First-principles data

compound	symmetry	case	observed	theory	remark	VBM depth below vacuum [eV]
wurtzite ZnS	P63mc	(11-20) surface, 5.8 Å film	ZnS (phase not stated): ionisation energy = 7.5 eV	PW91+U	-	6.52
InGaSb2	P3m1	(11-20) surface, 8.9 Å film	-	DFT-PBE	-	4.63
Al3BP4 (010)	Cm	5.6 Å thick film	-	PBE0@PBE	-	6.36
Al2SeS	R3m	sheet, 3 layers	-	PBE+D3(BJ)	doubtful	5.59
Ba2AgSb (110)	Fm-3m	11.8 Å thick film	-	PBE+D3(BJ)	-	2.32
Cs2O (cesium oxide)	R-3m	(11-20) surface plane, 10.6 Å thick film	-	DFT-PBE	-	2.11
K2PdC2	P-3m1	(11-20) surface, 10.4 Å film	-	WC	-	2.65
zinc-blende scandium nitride (110)	-	8.6 Å thick film	-	DFT-PBE	-	3.54
hexagonal tungsten trioxide (11-20)	P6/mmm	8.6 Å thick film	-	DFT-PBE	-	6.81
InGaTe2	-	sheet	-	MS2	-	5.54
CdGeBr2Cl4	-	atomically thin sheet	-	optB88-vdW	-	7.40
Sb2Se3 (antimony selenide)	Pnma	atomically thin sheet, 1L	Sb2Se3 (orthorhombic, Pbnm setting, Pnma): ionisation energy = 5.13 eV ((100) face, XPS valence band edge and secondary electron cut-off)	PBE+D3	-	5.31